Calculated properties

intermetallic V₆IrAu in Pm-3, no. 200; MACE-MPA-0 (machine-learned potential); volume: 14 Å³/atom
intermetallic NiSn in P2₁3, no. 198; DFT (r2SCAN); volume: 16 Å³/atom; vs observed: NiSn (P63/mmc): volume 18.18 Å³/atom (diffraction)
intermetallic Pt₃Au₂Cu in P-3m1, no. 164; EAM (force field); volume: 15 Å³/atom
Nb₂CSb MAX phase in P6₃/mmc, no. 194; DFT-PBEsol; volume: 16 Å³/atom
intermetallic Nb₂Ru in P-3m1, no. 164; r²SCAN+D3(BJ); volume: 16 Å³/atom
ordered In₀.₄Al₀.₆Sb in I-4m2, no. 119; DFT (r2SCAN); volume: 32 Å³/atom
LiN3 in R-3m; PET-MAD-S 1.6 (machine-learned potential); volume: 11 Å³/atom
zinc titanium nitride ZnTiN₂ in I-42d, no. 122; DFT (r2SCAN); volume: 12 Å³/atom
intermetallic Fe₇Pd in Im-3m, no. 229; DFT (r2SCAN); volume: 12 Å³/atom
silver mercury aluminum telluride AgHg₂AlTe₄ in I-42m, no. 121, at p = 1.5 GPa; hybrid DFT (HSE06); volume: 32 Å³/atom
CsRbBi2S4 in C2; DFT (r2SCAN); volume: 36 Å³/atom
scandium aluminum nitride Sc₂AlN₃ in I4/mmm, no. 139; vdW-DF-C09; volume: 10 Å³/atom
intermetallic Sr₂Ag₃In in Cm, no. 8, at p = 2 GPa; HSEsol+SOC; volume: 25 Å³/atom
calcium magnesium phosphide CaMg₂P₂ in P-3m1, no. 164, [0001] axis strained uniaxially by -3.6%; B3PW91; volume: 21 Å³/atom
Li₂MgSiSe₄ in I-4, no. 82; DFT (r2SCAN); volume: 24 Å³/atom
ordered In₀.₂₅Ga₀.₂₅Al₀.₅N in Amm2, no. 38, (001)-plane biaxial strain: -1%; DFT-PBEsol; volume: 12 Å³/atom
In4Al3P4As3 in R3m; DFT-PBEsol; volume: 24 Å³/atom
Zn₃S₂Se in I-4m2, no. 119, (100)-plane biaxial strain: -1%; DFT-PBEsol; volume: 20 Å³/atom
Sr2SbI in R-3m; hybrid DFT (HSE06); volume: 40 Å³/atom
In2Al2PSb3 in Pmm2; PBEsol+D3(BJ)+SOC; volume: 28 Å³/atom
Zn4Se3Te in R3m; DFT-PBEsol; volume: 24 Å³/atom
BaCdOSe in P63mc, +0.75% biaxial strain in the (0001) plane; SevenNet-0 (machine-learned potential); volume: 27 Å³/atom
Rb₂K₃AgO₂Te in Pmm2, no. 25, (100)-plane biaxial strain: +3%; DFT (r2SCAN); volume: 33 Å³/atom
titanium nitride TiN, (111)-plane biaxial strain: -2%; MEAM (force field); volume: 9 Å³/atom; vs observed: unstrained TiN (Fm-3m): volume 9.49 Å³/atom (diffraction)